Calculated properties

[rev-vdW-DF2] ordered Sn₀.₅Ge₀.₅Se (P2₁/m, monoclinic), two-dimensional crystal, 1-layer slab: calculated E_g = 0.8 eV
[GGA-PBE] NiVSi (F4̄3m, cubic), (110) surface plane, slab thickness = 7.8 Å: ionisation energy = 4.8 eV
[r²SCAN] YScIn2N4 (Cm), (010) surface, 8.3 Å film: ionisation energy = 4.0 eV
[GGA-PBEsol] MnP-type NiSi (Pnma, orthorhombic), (001) surface plane, slab thickness = 11.1 Å: surface formation energy = 2.2 J m-2
[HSE06@PBE] HfZrSe4 (P2/c), sheet, 2 layers: ionisation energy = 6.0 eV
[DFT-LDA] CsCl-type AlIr, neutral Va_Ir center, supercell size: 32 atoms (remark: doubtful): average DOS within approximately ±0.4 eV of the Fermi level = 0.202 states/eV per atom
[PET-OMat-S (machine-learned potential)] ZrOSe (P4/nmm, tetragonal), neutral Va_Zr center, 24-atom supercell, elemental reference states: defect formation enthalpy ΔH_f = 7.5 eV
[DFT-LDA] zinc blende InP, (110) surface plane, slab thickness = 12.5 Å: calculated smallest valence-to-conduction band gap at the same k-point = 1.039 eV [observed: bulk InP (zinc blende, F-43m): band gap 1.34 eV (300 K)]
[MACE-MPA-0 (machine-learned potential)] ZnPd₄Mn (P2₁/m, monoclinic) (remark: not the ground state): arithmetic mean of the Voigt and Reuss shear moduli = 45.67 GPa, Young's modulus (Voigt–Reuss–Hill average) = 123.3 GPa, VRH Poisson's ratio = 0.350, longitudinal sound speed in the polycrystalline material = 4.451 km/s, polycrystalline transverse sound velocity = 2.137 km/s, Debye temperature derived from elastic moduli = 289.4 K
[r²SCAN] HfTiSi4 (F222), (110) surface, 8.4 Å film: average DOS within approximately ±0.2 eV of the Fermi level = 0.522 states/eV per atom
[DFT-LDA] Mo4Se3STe4, sheet (remark: doubtful: it includes the strain energy of another functional's geometry): E_mix (reference: MoSTe and MoSeTe sheets of the same type) = -2.207 meV/atom
[PBE+D3(BJ)] InAlPAs (R3m): calculated maximum gap around the Fermi energy = 1.215 eV, calculated HOMO-LUMO gap = 1.215 eV
[PBE+D3(BJ)] ordered SnSSe₀.₅Te₀.₅ (P3m1, trigonal), Sb_Te center, on 1 of 4 sublattice sites: substitution energy = 0.1 eV
[GGA-PBE] CuPt-ordered InSb₀.₅As₀.₅ (R3m, rhombohedral), (112̄0) surface plane, slab thickness = 6.8 Å: mean NN distance = 2.722 Å, distance between the top and bottom atomic planes of the slab = 5.266 Å, minimum interatomic distance = 2.651 Å
[GLLB-SC] alpha-HgI₂, two-dimensional crystal, 1-layer slab: electron effective mass = 0.50 m_e
[GGA-PBEsol] HfOS (P2₁3, cubic): lattice parameter along the a axis = 5.629 Å [observed: a = 5.682 Å (single crystal, X-ray diffraction)]